First-principles data

LiFeS2 (P1) | r2SCAN+rVV10 | net magnetic moment μ: 0.0 μB per atom
La₃CI₂ (C2/m, monoclinic) | r2SCAN+rVV10 | density: 6.39 g cm⁻³ | decomposition energy ΔE_d (compound minus competing phases): 70 meV atom⁻¹ | E_coh per atom: 4.87 eV/atom | D(E_F): 0.50 per eV per atom
AgGdEuS₃ (C2/m, monoclinic) | r2SCAN+rVV10 (remark: the magnetic order is undecided) | net magnetic moment μ: 2.3 μB per atom
IrSn₂CsS₆ (P3̄1m, trigonal) | DFT-PBE | cell volume per atom: 31 Å^3/atom
Ga₂RhU (Cmcm, orthorhombic) | DFT-r2SCAN | density: 11.01 g cm⁻³ | decomposition energy ΔE_d (compound minus competing phases): 16 meV atom⁻¹ | E_coh per atom: 4.75 eV/atom | D(E_F): 0.66 per eV per atom
SbBO₃ (R3, rhombohedral) | DFT-PBE | net magnetic moment μ: 0.0 μB per atom
Al₃NiY₃Si₂ (P6̄2m, hexagonal) | DFT-PBE | density: 4.51 g cm⁻³ | decomposition energy ΔE_d (compound minus competing phases): -17 meV atom⁻¹ | E_coh per atom: 4.82 eV/atom | D(E_F): 0.44 per eV per atom
Au₃TlTe₂ (P3̄m1, trigonal) | r2SCAN+rVV10 | net magnetic moment μ: 0.0 μB per atom
AuKI₂ (I4̄2m, tetragonal) | r2SCAN+rVV10 | density: 5.37 g cm⁻³ | E_coh per atom: 2.75 eV/atom
Li₂SiO₃ (Cmc2₁, orthorhombic) | r2SCAN+D4 | ΔE_f: -2.8 eV/atom; vs measured: formation enthalpy = -381.2 kcal/mol, or -2.755 eV/atom (single crystal, 298 K)
K2MnCrO4 (I-4) | DFT-PBE | cell volume per atom: 16 Å^3/atom
V₂IBr₃ (Pc, monoclinic) | DFT-r2SCAN | density: 4.88 g cm⁻³
CrTl₂KO₄ (Imm2, orthorhombic) | r2SCAN+U | maximum local magnetic moment: 0.79 Bohr magnetons | magnetization: 0.07 T | absolute spin polarisation at the Fermi level: 100 % | ferromagnetic stabilization energy relative to the lowest competing magnetic order: 0.0 meV per magnetic atom
Li2RhCdIn (R-3m) | DFT-PBEsol | isochoric thermal pressure coefficient γ_V at 300 K calculated with PBEsol: 3.54 MPa/K
BiSb₂S₂ (C2/m, monoclinic) | DFT-HSE06 | theoretical bandgap energy: 0.6 eV
TaCs₂Cl₆ (Fm3̄m, cubic) | r2SCAN+rVV10 | cell volume per atom: 30 Å^3/atom; vs measured: volume = 30.10 Å³/atom (200 K, diffraction)
Ti2Ta2AlC3 (P63/mmc) | DFT-r2SCAN | ΔE_f: -0.8 eV/atom
AlLi₂KF₆ (P6₃22, hexagonal) | DFT-r2SCAN | ΔE_f: -3.5 eV/atom
Fe4Ni5Ge3 (I-4m2) | DFT-PBEsol | net magnetic moment μ: 0.9 μB per atom
Pt₂Ni₃Co₃ (R3̄m, rhombohedral) | DFT-PBE | cell volume per atom: 12 Å^3/atom
AlGaBi₂O₆ (Pm, monoclinic) | r2SCAN+rVV10 | ΔE_f: -2.0 eV/atom
δ-Ni₂Si | DFT-r2SCAN | density: 7.52 g cm⁻³ | E_coh per atom: 5.17 eV/atom | D(E_F): 0.414 per eV per atom; vs measured: density = 7.4 g/cm³ (orthorhombic, 298 K)
MoHg₂LaF₆ (Fm3̄m, cubic) | r2SCAN+U | ΔE_f: -2.8 eV/atom
Os₂WLi (Fm3̄m, cubic) | DFT-r2SCAN | cell volume per atom: 14 Å^3/atom